Simulation summary

CdNaAsO4 (I-4, no. 82) (on the lattice of NaZnAsO4) was studied in HSEsol, where its theoretical smallest valence-to-conduction band gap at the same k-point equals 4.565 eV and its orientationally averaged effective hole mass (harmonic average) equals 2.187 m0.
Bi4SSeTe4 (R3m, no. 160) was studied in HSE, where its theoretical smallest valence-to-conduction band gap at the same k-point equals 0.495 eV.
Within HSE, ZnSe (zinc(II) selenide) (R3m, no. 160) is found to have a theoretical smallest valence-to-conduction band gap at the same k-point of 2.405 eV. Experimentally, ZnSe (F-43m) has a band gap of 2.82 eV.
Ba2GeTe3 (P-3m1, no. 164) was studied in r2SCAN0, where its theoretical smallest valence-to-conduction band gap at the same k-point equals 2.695 eV.
Within DFT-LDA, IBr3 (P-1) (at 1 GPa) is found to have a theoretical smallest valence-to-conduction band gap at the same k-point of 0.939 eV.
Within HSE03, Sr2HfPtO6 (C2/m) (at 20 GPa) is found to have a theoretical smallest valence-to-conduction band gap at the same k-point of 3.685 eV.
TaAuBr6 (R-3, no. 148) (at 2 GPa) was studied in r²SCAN, where its theoretical smallest valence-to-conduction band gap at the same k-point equals 1.016 eV.
Hg3Mg3Se4Te2 (P3m1, no. 156) was studied in HSE, where its theoretical smallest valence-to-conduction band gap at the same k-point equals 0.462 eV and its orientationally averaged effective hole mass (harmonic average) equals 0.208 m0.